formula	symmetry	case	observed	method	remark	result
TiPtGeSi	Pmn21	-	-	HSE06 hybrid DFT	-	calculated VBM–CBM gap 0.0 eV
orthorhombic GaIn₃N₃Sb	Amm2	-	-	DFT (PBEsol)	without LO-TO splitting	highest optical phonon frequency at Γ 529 1/cm
monoclinic RuO₄	C2/c	ε_biax = -2% in the (100) plane	-	vdW-DF	-	calculated VBM–CBM gap 2.3 eV
orthorhombic BiGaPt₂Hf₂	Pmn2₁	-	-	r2SCAN meta-GGA	-	ΔE relative to the I4̄2d configuration 3.167 meV/atom
orthorhombic Mg₅Eu	Cmmm	-	-	r2SCAN meta-GGA	not the ground state	DOS within ~0.2 eV of EF 0.785 states/eV per atom; spin polarization P close to the Fermi level 54.11 %; highest spin magnetic moment among all atomic sites 6.579 Bohr magnetons; relative energy E_rel (reference: P6/mmm structure) 35.55 meV/atom
tetragonal NiFeCaSi₂	I4̄m2	-	-	HSE06 hybrid DFT	-	min. optical phonon freq. at Γ (imag. as negative) 214.6 1/cm
Cu3IrIn8	Pm-3m	at 4.5 GPa	-	r2SCAN meta-GGA	doubtful	DOS within ~0.4 eV of EF 0.389 states/eV per atom
tetragonal Al₂MoTi₃	P4/mmm	-	-	r2SCAN meta-GGA	-	ρ 5.051 g/cm^3; mean nearest-neighbour (NN) spacing 2.739 Å; lattice parameter a 3.225 Å; unit cell dimension c 9.274 Å; Mo-site bond length averaged over the 14 nearest neighbours 2.893 Å
C4H5F2NO2	P21/c	-	-	r2SCAN meta-GGA	-	electron effective mass m* 2.71 m0
orthorhombic Co₂W₂NbTa₃	Pmm2	in the unit cell of Ta₃NbW₂Ru₂	-	MS-B86bl	-	DOS within ~0.2 eV of EF 0.727 states/eV per atom; spin polarization P close to the Fermi level 45.46 %; highest spin magnetic moment among all atomic sites 1.526 Bohr magnetons
tetragonal ordered InAs₀.₂Sb₀.₈	I4̄	-	-	r2SCAN meta-GGA	-	compression modulus 45 GPa
monoclinic CCl₃F₃Si	C2/m	-	volume = 21.24 Å³/atom (diffraction)	HSE06+D3	-	mean atomic volume 22 Å³/atom
trigonal Pd₂LaCaAs₂	P3̄m1	ε_biax = -1.5% in the (0001) plane	-	r2SCAN meta-GGA	-	strain component in the direction normal to (0001) 1.106 %
cubic MnSrBaSbO₆	F4̄3m	-	-	r2SCAN meta-GGA	-	ρ 6.422 g/cm^3; mean nearest-neighbour (NN) spacing 2.165 Å; lattice parameter a 8.014 Å; Mn-site bond length averaged over the 6 nearest neighbours 2.011 Å
hexagonal Zr₅HfSe₆	P6̄2m	-	-	TM	-	ΔHf -1.0 eV/atom
HfNbMoS6	R3	-	-	HSE06 hybrid DFT	not the ground state; doubtful: it includes the strain energy of another functional's geometry	ΔHf -1.1 eV/atom